Formula; Space group; Theory; Remark; Result; experiment
YMgNi4; F-43m; r²SCAN; -; "maximum local magnetic moment 0.20 Bohr magnetons; magnetic polarization J 0.09 T; absolute spin polarisation at the Fermi level 39 %; energy by which FM order is favored over the best competing order 5 meV per magnetic atom"; -
orthorhombic FeGaO3; -; r2SCAN+U; -; "maximum local magnetic moment 3.88 Bohr magnetons; magnetic polarization J 0.00 T; energy by which FM order is favored over the best competing order -163 meV per magnetic atom"; ordered moment = 4.5 μB (for Fe, Fe2 site), saturation moment per atom = 0.09 μB (orthorhombic Pc2_1n, ceramic, 5 K, vibrating sample magnetometry)
As1 Gd4 Se3; R-3m; r²SCAN; -; "maximum local magnetic moment 7.07 Bohr magnetons; magnetic polarization J 0.00 T; absolute spin polarisation at the Fermi level 0.00 %; energy by which FM order is favored over the best competing order -38 meV per magnetic atom"; -
C6 Fe21 Mo2; Fm-3m; r²SCAN; -; "maximum local magnetic moment 2.91 Bohr magnetons; magnetic polarization J 1.74 T; absolute spin polarisation at the Fermi level 75 %; energy by which FM order is favored over the best competing order 38 meV per magnetic atom"; -
MnFeB2; Amm2; r²SCAN; -; "maximum local magnetic moment 2.48 Bohr magnetons; magnetic polarization J 1.55 T; absolute spin polarisation at the Fermi level 18 %; energy by which FM order is favored over the best competing order 44 meV per magnetic atom"; MnFeB2 (alloy, Pnma): saturation moment per atom = 0.6816 μB (magnetometry)
Cu2 Ni1 O5 Si1; C2/m; r2SCAN+U; -; "maximum local magnetic moment 1.71 Bohr magnetons; magnetic polarization J 0.00 T; energy by which FM order is favored over the best competing order -6 meV per magnetic atom"; -
Co3 Fe4 Ge1; R-3m; r²SCAN; -; "maximum local magnetic moment 2.96 Bohr magnetons; magnetic polarization J 2.02 T; absolute spin polarisation at the Fermi level 64 %; energy by which FM order is favored over the best competing order 110 meV per magnetic atom"; -
distorted infinite-layer CaFeO2; -; r²SCAN; -; "maximum local magnetic moment 3.23 Bohr magnetons; magnetic polarization J 0.00 T; energy by which FM order is favored over the best competing order -102 meV per magnetic atom"; -
Co8Si; I4/mmm; r²SCAN; -; "maximum local magnetic moment 1.85 Bohr magnetons; magnetic polarization J 1.65 T; absolute spin polarisation at the Fermi level 50 %; energy by which FM order is favored over the best competing order 130 meV per magnetic atom"; -
LiNb10O18; P21/c; r2SCANh; -; "maximum local magnetic moment 0.12 Bohr magnetons; magnetic polarization J 0.03 T"; -
MnAlF5; Cmcm; HSE06; -; "maximum local magnetic moment 4.19 Bohr magnetons; magnetic polarization J 0.00 T; energy by which FM order is favored over the best competing order -2 meV per magnetic atom"; MnAlF5 (phase not stated): ordered moment = 4.05 μB (for Mn, 1.2 K)
Co2 Zn1 Zr2; Immm; r2SCAN+rVV10; -; "maximum local magnetic moment 0.91 Bohr magnetons; magnetic polarization J 0.00 T; absolute spin polarisation at the Fermi level 0.00 %; energy by which FM order is favored over the best competing order -6 meV per magnetic atom"; -
Cu2 Fe1 I4; I-42m; r2SCAN+rVV10; -; "maximum local magnetic moment 3.39 Bohr magnetons; magnetic polarization J 0.00 T; energy by which FM order is favored over the best competing order -8 meV per magnetic atom"; -
F6 Fe1 Zr1; R-3; r²SCAN; -; "maximum local magnetic moment 3.45 Bohr magnetons; magnetic polarization J 0.00 T; energy by which FM order is favored over the best competing order -2 meV per magnetic atom"; -
Ca1 Ge2 Mn2; I4/mmm; r²SCAN; -; "maximum local magnetic moment 3.68 Bohr magnetons; magnetic polarization J 0.00 T; absolute spin polarisation at the Fermi level 0.00 %; energy by which FM order is favored over the best competing order -186 meV per magnetic atom"; ordered moment = 2.7 μB (for Mn, 2 K, neutron diffraction)
NiMnV4O12; C2; r2SCAN+U; -; "maximum local magnetic moment 4.08 Bohr magnetons; magnetic polarization J 0.33 T; energy by which FM order is favored over the best competing order 1 meV per magnetic atom"; -
Fe12 Nd2 P7; P-6; r²SCAN; "4f moments left out; the magnetic order is undecided"; "maximum local magnetic moment 2.88 Bohr magnetons; magnetic polarization J 0.00 T; absolute spin polarisation at the Fermi level 0.00 %; energy by which FM order is favored over the best competing order -31 meV per magnetic atom"; -
Fe4 Sc1 Si2; Pnnm; r²SCAN; -; "maximum local magnetic moment 2.43 Bohr magnetons; magnetic polarization J 0.00 T; absolute spin polarisation at the Fermi level 0.00 %; energy by which FM order is favored over the best competing order -7 meV per magnetic atom"; -
Cr1 Mn1 Si2; P21; r²SCAN; -; "maximum local magnetic moment 1.81 Bohr magnetons; magnetic polarization J 0.73 T; absolute spin polarisation at the Fermi level 77 %; energy by which FM order is favored over the best competing order 37 meV per magnetic atom"; -
Ag4 Zr3; I4/mmm; r²SCAN; the magnetic order is undecided; "maximum local magnetic moment 0.32 Bohr magnetons; magnetic polarization J 0.00 T; absolute spin polarisation at the Fermi level 0.00 %; energy by which FM order is favored over the best competing order -1 meV per magnetic atom"; -
Cs2 Mn1 Sn1 Te4; Fddd; r2SCAN+rVV10; -; "maximum local magnetic moment 4.37 Bohr magnetons; magnetic polarization J 0.00 T; energy by which FM order is favored over the best competing order -6 meV per magnetic atom"; -
Co3 Zn5; P4/mmm; r²SCAN; -; "maximum local magnetic moment 1.72 Bohr magnetons; magnetic polarization J 0.54 T; absolute spin polarisation at the Fermi level 5 %; energy by which FM order is favored over the best competing order 23 meV per magnetic atom"; -
Mg2CrNb2O8; C2/c; r2SCANh; -; "maximum local magnetic moment 3.04 Bohr magnetons; magnetic polarization J 0.00 T; energy by which FM order is favored over the best competing order -19 meV per magnetic atom"; -
B2 Co1 Mn2; P4/mbm; r²SCAN; -; "maximum local magnetic moment 2.78 Bohr magnetons; magnetic polarization J 1.78 T; absolute spin polarisation at the Fermi level 48 %; energy by which FM order is favored over the best competing order 95 meV per magnetic atom"; -